[r2SCAN meta-GGA] Os2SrP2 (space group No. 139): V/N = 18.7 Å³ per atom
[GGA-PBE] IrTa3B6 (space group No. 59): density ρ = 13.48 g/cm³, atomization energy per atom = 7.53 eV per atom, total DOS at the Fermi energy = 0.25 per eV per atom
[GGA-PBE] BAsO3 (space group R3): enthalpy of formation = -1.73 eV per atom
[the learned potential PET-MAD, at its own relaxed structure and not DFT's] Cu6Li3As (space group No. 157): MLIP equilibrium volume V0 = 14.44 Å³ per atom, MLFF formation energy at the MLFF-optimized geometry = -0.117 eV per atom, ML-potential energy above competing phases at the potential's own optimised structure = 213 meV/atom
[r2SCAN meta-GGA] Ni3Ge (space group No. 225): magnetic moment = 0.00 μB per atom
[r2SCAN+rVV10] NiF2 (space group R-3m): V/N = 11.1 Å³ per atom [measured: NiF2 (P42/mnm): volume 11.11 Å³/atom (diffraction)]
[r2SCAN meta-GGA] TiLaSbO6 (space group No. 149): K0 = 145 GPa
[r2SCAN meta-GGA] Li14N5 (space group No. 5): enthalpy of formation = -0.40 eV per atom